DFT results

We ran EAM (force field) on TaNi5 (space group P-62m) (uniaxially strained by -4.5% along [0001]) and found that its lowest ω_opt(Γ) (< 0 if imaginary) is 148.8 cm^-1.
We ran HISS on VCr3Se3S3 (space group P1) (remark: not the ground state) and found that its V/N is 19.1 Å³/atom.
We ran HSE06 on Y2FeZnC (space group P4/mmm) (uniaxially strained by +2.4% along [110]) and found that its calculated E_gap is 0.00 eV.
When α-CuInSe2 is calculated with r2SCAN, the crystal density is 5.679 g/cm^3, the ⟨dNN⟩ is 2.473 Å, the unit-cell parameter a is 5.805 Å, the cell length c is 11.67 Å and the average bond length from In to its 4 closest atoms is 2.621 Å. Measurements on CuInSe2 (I-42d) find a density of 5.77 g/cm³ (chalcopyrite) and a = 5.789, c = 11.612 Å (chalcopyrite, 298 K).
We ran BLYP on Sr3MgO (space group Pm-3m) and found that its lowest ω_opt(Γ) (< 0 if imaginary) is 86.64 cm^-1.
We ran r2SCAN on Hf3TaO (space group Pm-3m) and found that its ΔEf is -1.08 eV atom⁻¹.
We ran vdW-DF-cx on solid hydrogen peroxide (HO) (pressure: 6 GPa) and found that its lowest ω_opt(Γ) (< 0 if imaginary) is 135.7 cm^-1.
When ordered Hg0.2Cd0.8Se (space group R3m) is calculated with PET-MAD-S 1.6 (machine-learned potential) (remark: without LO-TO splitting), the top zone-centre optical mode is 195 cm^-1.
We ran r2SCAN on Ti2Fe3P2 (space group R3m) (same cell size and shape as Ti2Ru3P2) (remark: without LO-TO splitting) and found that its top zone-centre optical mode is 302 cm^-1.
When Sr2Sc3InO8 (space group Cm) (+0.75% (100) biaxial strain) is calculated with HSE06, the first-shell O bond distance (max.) is 2.307 Å and the strain perpendicular to the (100) plane is -0.586 %.
We ran PBEsol on HfTiVN3 (space group P3m1) (-1.6% (0001) biaxial strain) and found that its lowest ω_opt(Γ) (< 0 if imaginary) is 144.2 cm^-1.
When TiTaMnNi (space group F-43m) (-1% biaxial strain in the (001) plane) is calculated with PET-MAD-S 1.6 (machine-learned potential), the lowest ω_opt(Γ) (< 0 if imaginary) is 35.64 cm^-1.
When La2Hf2O5Se2 (space group I4/mmm) is calculated with vdW-DF-C09 (remark: doubtful: it includes the strain energy of another functional's geometry), the ΔEf is -3.29 eV atom⁻¹.
When MgY3C (space group Pm-3m) is calculated with MACE-MPA-0 (machine-learned potential), the bulk elastic modulus is 65 GPa.
We ran DD-RSH-CAM on NaPtPS4 (space group I4/mcm) and found that its calculated E_gap is 3.42 eV.
We ran optB88-vdW on LiLaCoCu (space group C2) and found that its average DOS within approximately ±0.4 eV of the Fermi level is 0.582 states/eV per atom.
We ran r2SCAN on Cs2ThBr6 (space group P-3m1) and found that its ΔEf is -2.23 eV atom⁻¹.
When In5N4P (space group R3m) (-1.5% uniaxial strain along [0001]) is calculated with PBEsol (remark: without LO-TO splitting), the top zone-centre optical mode is 562 cm^-1.
We ran r2SCAN on BaGa3In (space group I4mm) (same cell size and shape as BaGa3Al) and found that its average DOS within approximately ±0.2 eV of the Fermi level is 0.283 states/eV per atom.
We ran PBEsol on Al2Co3RhNi2 (space group Fmmm) (remark: doubtful: the cell and its end members may not have kept one structure) and found that its AlCo2Ni–AlRh2Ni mixing energy (P4/mmm endmembers as reference) is 37.47 meV atom⁻¹.
We ran TM on AgCd (space group P4/mmm) and found that its V/N is 18.2 Å³/atom. Measurements on AgCd (Pm-3m) find a volume of 18.46 Å³/atom (diffraction).
We ran LAK on LaMnFePb2 (space group I-4m2) (remark: not the ground state) and found that its average DOS within approximately ±0.2 eV of the Fermi level is 0.532 states/eV per atom, its spin polarization ratio near the Fermi energy is -56.20 % and its largest single-site spin moment (m_max) is 4.040 μB.
We ran LDA on Zn3As2O8 (space group P-1) and found that its me* is 0.33 m₀.
We ran r2SCAN on K3NbO4 (space group Imm2) and found that its ΔEf is -2.30 eV atom⁻¹.